First-principles data

Compound, Space group, Case, Functional, Remark, Result, lab value
triclinic ordered In₂STe₁.₅Se₀.₅, "P1, No. 1", biaxially strained by +2% in the (010) plane, r2SCAN, without LO-TO splitting, highest-frequency Γ mode without LO–TO splitting 336 cm⁻¹, -
monoclinic ordered Cs₀.₅Rb₂.₅Au₂I, "C2, No. 5", -, r2SCAN, -, atomic volume 46 Å3/atom, -
TaCr2N, Cmmm, -, r2SCAN, -, atomic volume 12 Å3/atom, -
trigonal ZrGe₂O₆, "P-31m, No. 162", under +4.5% shear between [11-20] and [0001], r2SCAN, -, min. optical phonon freq. at Γ (imag. as negative) 174.1 cm⁻¹; ⟨ε_∞⟩ 4.279; directionally averaged long-wavelength refractive index 2.068, -
rhombohedral Al₂N, "R-3m, No. 166", -, vdW-DF-cx, doubtful: it includes the strain energy of another functional's geometry, E_f -0.7 eV per atom, -
orthorhombic ordered W₀.₂₅Mo₀.₇₅, "Immm, No. 71", -, r2SCAN, -, atomic volume 16 Å3/atom, -
tetragonal Mg₂AuAg, "P4/mmm, No. 123", -, r2SCAN, -, out-of-plane (c-axis) ρλ product 9.399 10⁻¹⁶ Ω m², -
trigonal copper indium disulfide, "P3m1, No. 156", -, vdW-DF2, -, E_f -0.5 eV per atom, CuInS2 (I-42d): formation enthalpy -221.7 kJ/mol
Pd2AuIn4, C2/m, +4.5% shear strain between [010] and [001], PBEsol, "doubtful: the k-mesh, or the interpolation on it, may be too coarse", min. optical phonon freq. at Γ (imag. as negative) 61.85 cm⁻¹, -
Ge3Si11, R3m, "+2.4% uniaxial strain along [1-100], other dimensions held", Tersoff (force field), -, min. optical phonon freq. at Γ (imag. as negative) 54.26 cm⁻¹, -
orthorhombic ordered Mg₀.₂₅Cd₀.₇₅Se₀.₂₅Te₀.₇₅, "Amm2, No. 38", -, MACE-MPA-0 (machine-learned potential), -, Hill-averaged shear modulus G_H 12.52 GPa; VRH Young's modulus 33.57 GPa; Poisson's ratio ν_H in the Hill approximation 0.341; longitudinal sound velocity v_l (polycrystalline) 3.233 km/s; transverse acoustic velocity v_T in polycrystalline form 1.589 km/s; Θ_D (elastic) 163.3 K, -
monoclinic YScC, "P2/m, No. 10", -, SCAN, doubtful: it includes the strain energy of another functional's geometry, formation energy referenced to the R-3m phases of Y₂C and Sc₂C 21.94 meV per atom, -
orthorhombic LiInSeS, "I2₁2₁2₁, No. 24", -, r2SCAN, without LO-TO splitting, highest-frequency Γ mode without LO–TO splitting 356 cm⁻¹, -
monoclinic CuNiO₂, "C2/m, No. 12", -, PBEsol, -, atomic volume 9 Å3/atom, -
cubic SmRh₃C, "Pm-3m, No. 221", -, WC, -, magnetization M 1.0 Bohr magnetons per atom, -
CuPS3, P42/mnm, +1.2% uniaxial strain along [001], PET-MAD-S 1.6 (machine-learned potential), -, atomic volume 21 Å3/atom, -
Sc2Sb2S3Te3, R-3m, -, r2SCAN+D3(BJ), -, min. optical phonon freq. at Γ (imag. as negative) 17.53 cm⁻¹, -
tetragonal CsBa₂F₅, "I4/mmm, No. 139", -, r2SCAN, -, E_f -3.7 eV per atom, -
TiZrSnSe6, R3, on the lattice of HfZrSnSe6, HSE06, -, calculated band gap 0.5 eV, -
tetragonal Sr₂AgO₄, "I4/mmm, No. 139", -, MACE-MPA-0 (machine-learned potential), -, bulk modulus 96 GPa, -
cubic ordered La₃Al₀.₅In₀.₅C, "Fm-3m, No. 225", -, r2SCAN, -, crystallographic density D_x 5.776 g/cm^3; average nearest-neighbour interatomic distance 2.835 angstrom; a 10.47 angstrom; mean bond length at the Al site for 12-fold coordination 3.703 angstrom; mean bond length at the In site for 12-fold coordination 3.703 angstrom, -
tetragonal Al₅P₂AsN₂, "I-4m2, No. 119", -, HISS, -, calculated min. direct gap 2.829 eV; harmonic average of the effective mass of holes over crystal directions 0.443 m_0; Hill-averaged shear modulus G_H 71.23 GPa; VRH Young's modulus 180.0 GPa; C11 234.9 GPa; C12 74.63 GPa, -
rhombohedral ordered In₀.₅Ga₀.₅S₀.₂₅Se₀.₇₅, "R3m, No. 160", -, r2SCAN, doubtful: it includes the strain energy of another functional's geometry, E_f -0.7 eV per atom, -
trigonal HfNbN₂, "P-3m1, No. 164", in the unit cell of HfZrN₂, PBEsol, -, electrical resistivity at 300 K 62 μΩ cm, -